First-principles data

Formula; Symmetry; System; experiment; Functional; Remark; Result
FeCo2Ni; No. 187; -; -; EAM (force field); -; bulk modulus 166 GPa
ScInAl2O6; No. 164; -; -; SevenNet-0 (machine-learned potential); -; volume 11 Å³/atom
La2AuCuSe4; No. 28; -3.6% equibiaxial strain in (001); -; vdW-DF-C09; -; theoretical band gap 1.2 eV
BaPbHf2O6; No. 25; -; -; DFT-PBEsol; doubtful; volume 14 Å³/atom
ordered W0.8Mo0.2N; No. 187; +2% equibiaxial strain in (0001); -; SevenNet-0 (machine-learned potential); -; volume 11 Å³/atom
Cd2AsI; P-6m2; -; -; DFT (LDA); -; "density of states within about 0.2 eV of the Fermi level 0.252 states/eV per atom; mean Fermi velocity 4.894 10⁵ m/s"
Zn3Ge3Sb4F4; No. 44; -; -; DFT-PBE; -; volume 22 Å³/atom
tungsten disulphide; -; nanosheet, +0.8% equibiaxial in-plane strain; -; WC; -; "energy relative to the unstrained cell 2.057 meV/atom; mean in-plane stress, positive in tension 1.385 N/m"
SnSiC2; P63mc; +4.5% shear strain between [1-100] and [0001]; -; DFT-r2SCAN; -; "hole mass (harmonic mean over directions) 0.477 m_e; energy relative to the unstrained cell 8.213 meV/atom; shear stress 4.420 GPa"
Ga2Al2As3Bi; Pm; +0.5% uniaxial strain along [100]; -; DFT-PBE; -; longest distance from Al to its first shell of neighbours 2.692 Å
hafnium germanate; No. 65; -; -; DFT (LDA); -; hole mass (harmonic mean over directions) 1.754 m_e
MoSeTe; No. 164; +3% equibiaxial strain in (0001); -; PET-OMAD-S+D3(BJ) (machine-learned potential); without LO-TO splitting; highest zone-center phonon frequency 320 cm-1
Pt3NiGe2Si2; No. 6; +3% equibiaxial strain in (001); -; DFT-PBEsol; -; volume 15 Å³/atom
SZO; No. 63; -; SrZrO3 (Pnma): formation enthalpy -1778.2 kJ/mol (298 K); vdW-DF; -; formation energy -3.6 eV/atom
Ag3NiAl4; No. 146; -; -; DFT-PBEsol; -; density of states within about 0.2 eV of the Fermi level 0.272 states/eV per atom
Sc3TiN4; Pm-3m; -; -; DFT-PBEsol; -; "shear modulus (Hill average) 184.2 GPa; Young's modulus (Hill average) 437.8 GPa; elastic constant C11 487.8 GPa; elastic constant C12 107.2 GPa; elastic constant C44 180.3 GPa"
NaAuClI; No. 25; -; -; PBE+D3; doubtful: it includes the strain energy of another functional's geometry; formation energy -0.8 eV/atom
Co3NiSi8; No. 12; -; -; PET-OMat-S (machine-learned potential); -; formation energy -0.4 eV/atom
Li7TaO6; No. 146; under uniaxial strain of +3% in the [0001] direction; -; HSE06@PBE; -; theoretical smallest direct gap 6.725 eV
CuAlSiSe4; No. 82; -; -; DFT-PBE; -; "elastic constant C33 65.35 GPa; elastic constant C44 34.35 GPa"
NaLiNb2O6; R3; -; -; DFT-PBE; -; theoretical band gap 4.1 eV
SrPbCl4; No. 166; under uniaxial strain of +4.5% in the [11-20] direction; -; DFT (LDA); -; theoretical smallest direct gap 4.141 eV
Pb2TiRuO6; No. 225; -; -; SevenNet-0 (machine-learned potential); -; bulk modulus 172 GPa
ordered Si0.5Ge0.25Sn0.25; No. 156; pressure: 4 GPa; -; DFT-PBE; -; volume 23 Å³/atom
ordered W0.5Mo0.5SSe; -; nanosheet, +0.8% equibiaxial in-plane strain; -; DFT-PBE; -; "mean distance to the nearest neighbour 2.459 Å; height between the outermost atoms 3.434 Å; shortest distance from Se to its first shell of neighbours 2.543 Å; longest distance from Se to its first shell of neighbours 2.567 Å"
ordered In0.5Al0.5P0.5Sb0.5; No. 25; -1.5% equibiaxial strain in (010); -; SevenNet-l3i5+D3(BJ) (machine-learned potential); -; "energy relative to the unstrained cell 4.259 meV/atom; mean in-plane stress, positive in tension -1.675 GPa"
W2Co2CuAl3; No. 47; -1.5% equibiaxial strain in (100); -; EAM (force field); doubtful: it relaxed to a cell whose proportions differ from the given one's by over 8%; "energy relative to the unstrained cell 2.231 meV/atom; mean in-plane stress, positive in tension -1.654 GPa"
Na4AuFeO5; No. 63; -; -; PBE+U; -; net magnetic moment 0.0 μB/atom
ordered AgCl0.5Br0.5; No. 166; -; -; GFN1-xTB (tight binding); -; volume 23 Å³/atom
Mg2TlGa; No. 216; -; -; DFT-PBE; -; density of states within about 0.2 eV of the Fermi level 0.394 states/eV per atom
wurtzite aluminum antimonide; No. 186; -1.2% equibiaxial strain in (0001); unstrained AlSb (zincblende, F-43m): smallest direct gap 2.3 eV (0 K, at zone centre); GW (G0W0 from LDA); -; theoretical smallest direct gap 1.464 eV
α-quartz silicon dioxide; -; -; volume 12.57 Å³/atom (diffraction); SevenNet-0 (machine-learned potential); -; volume 13 Å³/atom